{"compound": "Ta2NbSi6", "space_group": "C222", "method": "PW91", "density of states within about 0.2 eV of the Fermi level [states/eV per atom]": 0.369}
{"compound": "CdCl2", "space_group": "R-3m", "system": "+3% biaxial strain in the (0001) plane", "method": "PBE+D3(BJ)", "volume [Å³ per atom]": 25.7, "measured": "unstrained CdCl2 (R-3m): volume 24.94 Å³/atom (diffraction)"}